compound; symmetry; experimental value; method; G [GPa]; modulus of elasticity in tension [GPa]
orthorhombic trigermanium tetranitride; Cmmm; Ge3N4 (Fd-3m): shear modulus 188 GPa (laser ultrasonics); r2SCAN; 137; 343
rhombohedral hexaboron monoxide; R-3m; shear modulus 204 GPa (isotropic average), Young's modulus 470 GPa (ceramic, 298 K, with <1% boron, extrapolated to zero porosity); PBEsol; 207; 479
NaCl-type magnesium polonide; -; -; r²SCAN+rVV10; 30; 73
hexagonal LuY3Cu4Ge4; P63mc; -; r²SCAN+rVV10; 59; 146
trigonal Ti15TaN16S8; P3m1; -; r2SCAN; 71; 188
tetragonal cobalt monoboride; I41/amd; -; r2SCAN; 162; 414
triclinic NaV3S6; P-1; -; r2SCAN; 20; 48
orthorhombic Mn3Fe4Pd; Fmmm; -; r2SCAN; 65; 168
monoclinic germanium monoarsenide; -; -; r²SCAN+rVV10; 25; 60
hexagonal VCrGaN; P63mc; -; r2SCAN; 113; 273
calcite-type iron(III) borate; -; shear modulus 115.1 GPa (trigonal, 298 K, Hill average from measured single-crystal stiffnesses, Brillouin scattering); r²SCAN+U; 104; 264
rhombohedral CoNiSi4; R-3m; -; r2SCAN; 88; 228
ThWN3; Pnma; -; r2SCAN; 118.9; 312
monoclinic PdV2S4; C2/m; -; r2SCAN; 33; 89
monoclinic Ti2GeSi; P21/m; -; r2SCAN; 91; 226
monoclinic Fe3TiO6; Cm; -; r²SCAN+U; 47; 128
orthorhombic sodium lithium tetraborate; Fdd2; -; r2SCAN; 46; 112
rhombohedral CuNbO3; R3c; -; r²SCAN+U+rVV10; 41; 115
cubic Sc16RuGa6Al9; Fm-3m; -; r2SCAN; 43; 110
orthorhombic dinickel boride; Fddd; -; r2SCAN; 107; 285
orthorhombic Cs2NiO3; Cmce; -; r2SCAN; 13; 35
tetragonal Zr10MoBi5; I422; -; r2SCAN; 50; 130
tetragonal ThFe2B2; I4/mmm; -; r2SCAN; 88; 224
monoclinic Cs2Ni3F8; C2/m; -; r²SCAN+U; 15; 40
orthorhombic Fe3Co3Pt2; Amm2; -; r2SCAN; 85; 224
triclinic Be2(BO3)(NO3); P1; -; r²SCAN+rVV10; 28; 72
orthorhombic RuRe2O6; Pbcn; -; r2SCAN; 153; 387
cubic Sc3NbO; Pm-3m; -; r2SCAN; 50; 130
Cs4Na2Cu4CoAlF24; P1; -; r²SCAN+U; 25; 64
tetragonal Ag2MgSnSe4; I-42m; -; r²SCAN+rVV10; 12; 33
NaFeSe2; P3m1; -; r2SCAN; 14; 37
rhombohedral barium fluosilicate; R-3m; -; r²SCAN+rVV10; 31; 81